Calculated properties

rev-vdW-DF2 run on InPt4Ce (F-43m, no. 216), +1% equibiaxial strain in (001) finished: calculated band gap = 0.0 eV [expt.: unstrained InPt4Ce (cubic, F-43m): band gap = 0 eV (a metal, no gap)]
PBEsol run on MgB2GeO6 (R-3), at 2 GPa finished: volume = 9 Å³ per atom
HSE06 run on double perovskite NbLa2LiO6, -2.4% equibiaxial strain in (001) finished: calculated band gap = 5.2 eV
LDA run on SrCuF4 (I4/mcm) (remark: doubtful: it includes the strain energy of another functional's geometry) finished: formation energy = -3.0 eV per atom
PBEsol run on Pd4Ir3La2 (Fmmm, no. 69) (remark: without LO-TO splitting) finished: highest zone-center phonon frequency = 230 cm⁻¹
PET-OMat-S (machine-learned potential) run on ordered HfIrCoIn0.5Ga0.5 (P-4m2, no. 115), +2% equibiaxial strain in (001) finished: energy relative to the unstrained cell = 10.08 meV/atom, mean in-plane stress, positive in tension = 5.243 GPa
PBEsol+DMFT run on B20 SnRh finished: largest lasting moment of a d shell in the paramagnet = 0.029 μB, largest instantaneous moment of a d shell = 1.144 μB, mass enhancement of the quasiparticles = 1.098
HSE06 run on Mn2Ba3O7 (Imm2, no. 44) finished: net magnetic moment = 0.5 μB per atom
GW (G0W0 from PBEsol) run on MoSe2 (P-6m2, no. 187), under 2 GPa finished: calculated smallest direct gap = 1.839 eV, median energy of the optical transitions = 4.232 eV [expt.: MoSe2 (P63/mmc) at ambient pressure: smallest direct gap = 1.57 eV (300 K, A exciton transition energy, exciton binding not added)]
r2SCAN+rVV10 run on Ni6Ti7 (R-3m, no. 166) finished: volume = 13 Å³ per atom
BEEF-vdW run on C13H17F2N5O2Pt (P-1, no. 2) (remark: doubtful) finished: mean electron effective mass = 3.55 electron masses
r2SCAN run on pyrochlore Mo2Y2O7 finished: volume = 12 Å³ per atom [expt.: volume = 12.17 Å³/atom (diffraction)]
r2SCAN run on AuRu9Fe2 (P4/mmm, no. 123) (remark: doubtful) finished: density = 12.32 g/cm³, mean distance to the nearest neighbour = 2.638 Å, lattice constant a = 3.803 Å, lattice constant c = 11.36 Å, mean distance from the Au site to its 12 nearest neighbours = 2.738 Å
PET-OMat-S (machine-learned potential) run on Cu5NiRu2 (P3m1, no. 156) (remark: without LO-TO splitting) finished: highest zone-center phonon frequency = 269 cm⁻¹
EV93 run on TaBiBa2O6 (R-3, no. 148), under 2 GPa finished: median energy of the optical transitions = 6.906 eV
r2SCAN run on ordered Mg0.5Zn0.5SnP2O8 (C2/m, no. 12) finished: hole mass (harmonic mean over directions) = 1.973 m_e
GAM run on Al4Co5 (I4/mmm), on the lattice of Fe4Co5 finished: net magnetic moment = 0.7 μB per atom
HSE06 run on HfScIr2 (P42/mmc), +2.4% uniaxial strain along [100] (remark: doubtful) finished: energy relative to the unstrained cell = -13.35 meV/atom
MGGAC run on GaNb2C MAX phase, uniaxial [11-20] strain of +2.4% finished: calculated band gap = 0.0 eV
vdW-DF2 run on HfZrGa2 (I41md) (remark: doubtful: it includes the strain energy of another functional's geometry) finished: energy relative to the I-4m2 order = -2.275 meV/atom
rev-vdW-DF2 run on Ni3GeSe2 (P63/mmc, no. 194), in the unit cell of Ni3GeTe2 finished: density of states within about 0.4 eV of the Fermi level = 0.776 states/eV per atom
PET-MAD-S 1.6 (machine-learned potential) run on ZrZnCu2SSe3 (P1, no. 1) finished: formation energy = -0.8 eV per atom
HSE06 run on CrRaS2 (P4/nmm, no. 129), ↑↓↑↓ spin stacking of (100) planes (remark: doubtful: it includes the strain energy of another functional's geometry) finished: energy relative to the ferromagnetic start = -14.13 meV per Cr atom
vdW-DF3-opt2 run on C6Cl4F8N2O6 (P-1, no. 2) (remark: doubtful) finished: hole mass (harmonic mean over directions) = 2.731 m_e
PET-OMat-S (machine-learned potential) run on V2NbCr3N6 (P3m1, no. 156) finished: formation energy = -0.7 eV per atom
r2SCAN+D3(BJ) run on C6H8I4Hg2N2 (P-1), at 8 GPa finished: volume = 13 Å³ per atom
HSE06 run on CaGeTe2 (Imma) finished: density = 5.132 g/cm³, mean distance to the nearest neighbour = 3.060 Å, lattice constant a = 8.744 Å, lattice constant b = 12.39 Å, lattice constant c = 8.788 Å
LDA run on SnAuCo2 (P4/mmm, no. 123), +2% equibiaxial strain in (100) finished: density of states within about 0.2 eV of the Fermi level = 0.958 states/eV per atom, mean Fermi velocity = 1.812 10⁵ m/s, spin polarisation near the Fermi level = -62.16 %, largest spin moment on one atom = 0.614 μB, energy relative to the unstrained cell = 9.906 meV/atom, mean in-plane stress, positive in tension = 5.648 GPa
PBEsol run on CaB6 (Pm-3m, no. 221), in the unit cell of BaB6 finished: shear modulus (Hill average) = 74.75 GPa, Young's modulus (Hill average) = 183.6 GPa, elastic constant C11 = 355.4 GPa, elastic constant C12 = -8.73 GPa, elastic constant C44 = 37.09 GPa, Poisson's ratio (Hill average) = 0.228 [expt.: unstrained CaB6 (CaB6 type, Pm-3m): Young's modulus = 452 GPa]
LDA run on Ni4AgPdSn8 (C2/m), -2% biaxial strain in the (001) plane finished: density of states within about 0.4 eV of the Fermi level = 0.365 states/eV per atom
PBEsol run on Co2BaSi (Pmmn, no. 59) finished: formation energy = -0.2 eV per atom
optB88-vdW run on ZnCu2Ag2 (R-3m, no. 166), in the unit cell of Pt2Cu2Zn finished: calculated band gap = 0.0 eV